KYO2 (R-3m); HSE06; calculated smallest direct gap 5.82 eV; calculated electronic band gap Eg with SOC included 5.59 eV
Zn3BeTe4 (I-42m); HSE06; calculated smallest direct gap 2.82 eV; calculated electronic band gap Eg with SOC included 2.48 eV
LuMoO4 (C2/c); HSE06; calculated smallest direct gap 1.56 eV; D_calc 7.90 g/cm^3; formation energy ΔEcp relative to the most competing phases 21 meV atom⁻¹
LiNbO2 (P63/mmc); HSE06; calculated smallest direct gap 2.41 eV; calculated electronic band gap Eg with SOC included 2.34 eV
SnC2O4 (C2/c); HSE06; calculated smallest direct gap 3.84 eV
NaCu3TiSe4 (P-43m); HSE06; calculated smallest direct gap 2.80 eV; calculated electronic band gap Eg with SOC included 2.37 eV; D_calc 4.65 g/cm^3; formation energy ΔEcp relative to the most competing phases -20 meV atom⁻¹
NaNbN2 (R-3m); HSE06; calculated smallest direct gap 2.22 eV
stillwellite-type BaBPO5; HSE06; calculated smallest direct gap 7.53 eV
Li2PtO2 (Immm); HSE06+D3; calculated smallest direct gap 3.79 eV; D_calc 8.10 g/cm^3; formation energy ΔEcp relative to the most competing phases 31 meV atom⁻¹
CuCdAlTe3 (I-42d); HSE06; calculated smallest direct gap 1.89 eV; calculated electronic band gap Eg with SOC included 1.64 eV
Zn2AlO2N (Cmc2_1); HSE06; calculated smallest direct gap 3.28 eV; D_calc 4.97 g/cm^3; formation energy ΔEcp relative to the most competing phases 29 meV atom⁻¹
Sr3In2N4 (Pnna); HSE06; calculated smallest direct gap 1.75 eV; calculated electronic band gap Eg with SOC included 1.75 eV; D_calc 5.54 g/cm^3; formation energy ΔEcp relative to the most competing phases 183 meV atom⁻¹
wurtzite MgTe; HSE06; calculated smallest direct gap 3.30 eV; D_calc 3.73 g/cm^3; formation energy ΔEcp relative to the most competing phases -506 meV atom⁻¹; vs observed: band gap = 3.49 eV (β, wurtzite, direct), density = 3.85 g/cm³ (wurtzite)
GaAl2Te3 (C2/m); HSE06; calculated smallest direct gap 2.08 eV
Zn3Al2S6 (R3); HSE06; calculated smallest direct gap 3.77 eV
olivine-type Fe2SiSe4; HSE06; calculated smallest direct gap 1.84 eV; calculated electronic band gap Eg with SOC included 1.84 eV; vs observed: band gap = 0.66 eV (olivine-type orthorhombic, diffuse reflectance spectroscopy)
Al2Te3 (Cc); HSE06; calculated smallest direct gap 2.28 eV; vs observed: Al2Te3 (hexagonal, P63mc): band gap = 2.3 eV
Cu2ZnGeSeS3 (Cm); HSE06; calculated smallest direct gap 1.46 eV; D_calc 4.65 g/cm^3; formation energy ΔEcp relative to the most competing phases 11 meV atom⁻¹
n = 2 Ruddlesden–Popper Sr3Ti2O7; HSE06; calculated smallest direct gap 3.73 eV
CeV2O5 (Pbam); HSE06; calculated smallest direct gap 1.38 eV
pyrite-type CdSe2; HSE06; calculated smallest direct gap 1.69 eV
AcSiS3 (P2_1/c); r²SCANh; calculated smallest direct gap 3.86 eV; calculated electronic band gap Eg with SOC included 3.72 eV; D_calc 4.68 g/cm^3; formation energy ΔEcp relative to the most competing phases -21 meV atom⁻¹
ZnIn2GeAs4 (I-42m); HSE06; calculated smallest direct gap 0.66 eV; calculated electronic band gap Eg with SOC included 0.53 eV
SrMg5Bi4 (P-3m1); HSE06; calculated smallest direct gap 0.67 eV